First-principles data

As measured, Tl4PbTe3 (I4/mcm) has a volume of 31.96 Å³/atom (diffraction). With DFT-r2SCAN, we obtain for tetragonal Tl4PbTe3 (I4/mcm, tetragonal) a V/N of 33.4 A^3/atom.
Experiment gives Si3N4 (Fd-3m) a = 7.738 Å (γ, spinel). With r2SCAN0, we obtain for γ-Si3N4 (Fd-3m, cubic) a lattice parameter a of 7.682 angstrom.
Measurements on K3B6O10Cl (R3m) find a = 10.062, c = 8.836 Å (293 K, diffraction). Calculations on rhombohedral K3B6O10Cl (R3m, rhombohedral) with DFT-PBE yield a lattice parameter a of 10.159 angstrom and a unit cell dimension c of 9.083 angstrom.
When KTaO3 (Pm-3m) is measured, the electronic permittivity is 4.3 (single crystal, infrared reflectivity). Calculations on perovskite KTaO3 (on the r2SCAN structure) with DFT-HSE06 (remark: on the structure from r²SCAN) yield a clamped-ion dielectric permittivity ε(∞) of 4.53.